Simulation summary

When a neutral lead-on-bromine antisite defect (site 2 of 2) in Na2PbMnBr6 (R3) (30-atom cell, μi = μi(pure element)) is calculated with PET-OMat-S (machine-learned potential), the formation energy E_f is 3.71 eV. When the (100) surface of SrPd2Al (Pmmn) (8.6 Å film) is calculated with HSE03, the workfunction is 3.41 eV. When the (001) face of BaCuBSe3 (C2/m) (21.2-Å-thick slab) is calculated with DFT (PBEsol), the calculated direct gap Eg,dir is 0.645 eV. When a substitutional molybdenum impurity at the hafnium site (next to 6 C) in HfZrCN (P3m1) (1 out of 8) is calculated with r2SCAN meta-GGA, the lattice parameter a is 3.200 angstrom, the cell parameter along the c axis is 10.95 angstrom, the mean distance between the dopant and its 6 nearest neighbours is 2.251 angstrom and the volume change per atom is -1.473 %. When a substitutional zinc impurity at the silicon site (site 2 of 2) in two-layer pseudowollastonite (calcium metasilicate) (C2/c) (1 out of 6) is calculated with HSE06 hybrid DFT, the calculated max. energy gap near EF is 3.345 eV, the calculated energy separation between the highest filled and lowest empty states is 2.566 eV, the total spin moment ms of the cell is 2 μ_B and the largest local spin magnetic moment μ_spin is 0.820 μ_B. When Bi substituting for As in Th3As4 (I-43d) (6.25% Bi) is calculated with HSE06 hybrid DFT, the calculated max. energy gap near EF is 0.371 eV and the calculated energy separation between the highest filled and lowest empty states is 0.371 eV. Experiment gives undoped Th3As4 (I-43d) a band gap of 0.39 eV (experimental value quoted from Schoenes et al.). When the (001) face of YGaF6 (Fm-3m) (8.1-Å-thick slab) is calculated with DFT (PBEsol), the EA is 3.61 eV. When the (110) face of Ti8Nb (I4/mmm) (6.1-Å-thick slab) is calculated with HSE06 hybrid DFT (remark: doubtful: it includes the strain energy of another functional's geometry), the E_surf is 1.79 J m⁻².